A freestanding sheet of SnBiSbTe4 [No. 160] (1 monolayer) was studied in PET-MAD-S 1.6 (machine-learned potential) (remark: doubtful: it includes the strain energy of another functional's geometry), where its formation enthalpy equals -0.22 eV atom⁻¹.
The S_P defect in CuAu-ordered In0.5Ga0.5P (substitution level 1/16) was studied in DFT-PBEsol, where its cell length a equals 4.003 Å, its c-axis length equals 5.692 Å, its mean dopant–neighbour distance over the 4 closest atoms equals 2.537 Å and its change in average atomic volume equals 0.867 %.
A (110) slab of zinc-blende FeN [No. 216] (film 8.9 angstroms in thickness) was studied in DFT (LDA) (remark: doubtful), where its mean density of states in a window of roughly ±0.2 eV centred on E_F equals 0.626 states/eV per atom.
The (110) surface of Mo [Im-3m] (15.4 Å film) was studied in DFT (LDA), where its average nearest-neighbor distance equals 2.646 Å, its extent of the slab's atomic coordinates along the surface normal equals 13.03 Å and its shortest interatomic distance d_min equals 2.611 Å.
Within DFT-r2SCAN, C substituting for Se in PdTeSe [P3m1] (1 in 9) is found to have a cell length a of 3.889 Å, a c-axis length of 5.076 Å, a mean dopant–neighbour distance over the 3 closest atoms of 2.077 Å and a change in average atomic volume of -1.343 %.
Within rigid-ion Morse (force field), monoclinic ZrO2 [No. 14] is found to have a mean atomic volume of 11.8 Å3/atom. When it is measured, the volume is 11.70 Å³/atom (diffraction).
ordered Sn0.5Ge0.5Se0.5Te0.5 [No. 160] was studied in DFT-PBEsol, where its calculated min. direct gap equals 0.403 eV.
Within PW91, Hf2W2C3 [No. 166] is found to have a mean density of states in a window of roughly ±0.4 eV centred on E_F of 0.454 states/eV per atom.
Within PBEsol+D3(BJ), the (11-20) surface of ZnSiCS [R3m] (8.2 Å film) is found to have a CBM depth below vacuum of 4.01 eV.
Within DFT-r2SCAN, the Ti_V defect in NbV2WSi8 [No. 47] (substitution level 1/4) is found to have a mean density of states in a window of roughly ±0.4 eV centred on E_F of 0.318 states/eV per atom.
Within DFT-PBEsol, a (111) slab of Sn [No. 225] (film 8.2 angstroms in thickness) is found to have a mean density of states in a window of roughly ±0.2 eV centred on E_F of 0.590 states/eV per atom.
Within SCAN, the As_P defect in GaP [No. 166] (+0.75% (0001) epitaxial strain, dopant fraction 1/14) (remark: doubtful: it includes the strain energy of another functional's geometry) is found to have a substitution energy E_sub of 0.22 eV.
Within DFT (LDA), a slab cut parallel to the (111) plane of Ru (thickness of about 13 Å, with substitution of the outermost Ru by Ni) is found to have an average nearest-neighbor distance of 2.538 Å, a vertical distance between the top and bottom atoms of 10.40 Å and a distance from a substituted site to the nearest host atom in the film of 2.497 Å.
Within DFT-PBE, Sc2InN3 [P-3m1] is found to have a cell length a of 3.255 Å, a c-axis length of 7.870 Å, a ρ_calc of 5.675 g/cc, an average nearest-neighbor distance of 2.273 Å and an average distance from In to its 6 nearest neighbors of 2.336 Å.
Within WC, the Hg_Ga defect (4-fold site) in β-Ga2O3 (25% Hg substitution) is found to have a net spin magnetisation per cell of 0.989 μB and a highest spin moment of any atom of 0.420 μB.
Ge4Bi3SbSe10 [Pm] was studied in WC (remark: doubtful: it includes the strain energy of another functional's geometry), where its energy of mixing ΔE_mix (reference states: Ge2Sb2Se5 and Ge2Bi2Se5, both in space group Cm) equals 1.428 meV per atom.